hafnium iridium germanide HfIrGe (space group #186) / PBEsol / elastic constant C33 204.7 GPa / elastic constant C44 63.35 GPa / Poisson's ratio (Hill average) 0.362 / longitudinal speed of sound in a polycrystal 4.131 km/s / transverse speed of sound in a polycrystal 1.920 km/s / elastic Debye temperature 251.2 K [measured: HfIrGe (Pnma): Debye temperature 301 K (polycrystal, calorimetric, T^3 term of low-temperature specific heat)]
tantalum titanium carbide TaTi₄C₅ (space group #87) / PBEsol / elastic constant C33 599.4 GPa / elastic constant C44 192.2 GPa / Poisson's ratio (Hill average) 0.205 / longitudinal speed of sound in a polycrystal 8.897 km/s / transverse speed of sound in a polycrystal 5.417 km/s / elastic Debye temperature 823.5 K